Within PBEsol, a neutral native O interstitial in ordered Ge$_{0.25}$Si$_{0.75}$O$_{2}$ in Cmmm, No. 65 (24-atom cell, from the pure elements) is found to have a formation enthalpy of 4.32 eV.
The (100) surface of CrTaO4 in Pmn21 (4.5 Å film) was studied in PBEsol, where its specific surface energy equals 1.56 J m⁻².
hexagonal Na$_{3}$Bi in P6$_{3}$/mmc, No. 194 was studied in r2SCAN0 (remark: doubtful), where its computed largest gap near E$_{F}$ equals 0.487 eV and its computed HOMO-LUMO gap equals 0.487 eV. Measurements on Na3Bi (P63/mmc) find a band gap of 0.36 eV (film, 1 layer, 5 K, scanning tunnelling spectroscopy).
Within HSE06, a (001)-cut slab of barium chloride BaCl$_{2}$ (about 9 Å thick, with F for the outermost Cl) is found to have a VBM depth below vacuum of 6.99 eV.
Within LDA, a B2 TiFe(110) slab (16.5 Å film) is found to have a workfunction of 4.52 eV.
Within RPBE, a cubic CrN(110) slab (4.3 Å film) (remark: not the ground state; doubtful: it includes the strain energy of another functional's geometry) is found to have a specific surface energy of 1.71 J m⁻².
an ordered Hf$_{0.5}$Zr$_{0.5}$N(11$\bar{2}$0) slab in P$\bar{6}$m2, No. 187 (6.3 Å film) was studied in PBEsol, where its workfunction equals 3.85 eV.
a B$_{4}$N$_{2}$PAs(11$\bar{2}$0) slab in P3m1, No. 156 (5.9 Å film) was studied in PBE (remark: doubtful: the cells may differ in a second way, such as a distortion that only some of them made, so their differences needn't come from the stated change), where its ⟨d$_{NN}$⟩ equals 1.585 Å, its height difference between the highest and lowest nuclei in the film equals 8.308 Å and its shortest interatomic distance equals 1.464 Å.
A neutral Cu interstitial in SnS2 in Fd-3m (24-atom cell, S-rich) was studied in PBEsol, where its formation enthalpy equals -0.35 eV.
Within HSE06, a neutral Sb vacancy defect (site 3 of 3) in BiSb$_{3}$SeTe$_{5}$ in Cm, No. 8 (30-atom cell) (remark: doubtful) is found to have a net spin magnetic moment per cell of 0.493 μ_B and a maximum local spin moment of 0.050 μ_B.
Within PBEsol, S at the N position (site 1 of 8) in ordered Sn$_{1.5}$GeSi$_{0.5}$N$_{4}$ in Pm, No. 6 (6.25% S) (remark: doubtful: the moment doesn't fit the electron count, so bands are partly filled on this k-mesh) is found to have a net spin magnetic moment per cell of 0.541 μ_B and a maximum local spin moment of 0.091 μ_B.
Within PBEsol, CdGa$_{2}$O$_{4}$ spinel is found to have a ΔH$_{f}$ of -1.74 eV per atom. Experiment gives it a formation enthalpy of -1356 kJ/mol (298 K, Kubaschewski's thermochemical tables).
The (010) surface of TiSi in Cmmm (22.7 Å film) was studied in PW91, where its average DOS within approximately ±0.2 eV of the Fermi level equals 0.607 states/eV per atom.
Within PET-OMAD-S (machine-learned potential), an In$_{3}$NPSb(11$\bar{2}$0) slab in P3m1, No. 156 (4.0 Å film) is found to have a specific surface energy of 0.29 J m⁻².
A neutral N vacancy defect in titanium indium nitride Ti$_{2}$InN in P6$_{3}$/mmc, No. 194 (32-atom cell) was studied in LDA, where its avg. 1NN radial relaxation around the defect (+ outward, − inward) equals 0.042 Å and its largest displacement magnitude among host-lattice atoms equals 0.050 Å.
A neutral N vacancy defect in tantalum niobium nitride Ta$_{2}$NbN$_{3}$ in R32, No. 155 (24-atom cell, from the pure elements) was studied in PBEsol (remark: doubtful: it includes the strain energy of another functional's geometry), where its formation enthalpy equals 5.01 eV.